DFT results

* Ga5Sb3Bi2 (R3m): PET-OMat-S (machine-learned potential) Hill-averaged shear modulus G_H 23.87 GPa, Young's modulus E in the Hill approximation 59.27 GPa, elastic stiffness c11 74.08 GPa, elastic stiffness c12 22.60 GPa, elastic stiffness c13 17.61 GPa, elastic stiffness c33 80.02 GPa
* strontium titanium oxide (P63/mmc), +2% uniaxial strain along [1-100]: rigid-ion Morse (force field) volume 13 Å³/atom [experiment: unstrained SrTiO3 (Pm-3m): volume 11.85 Å³/atom (diffraction)]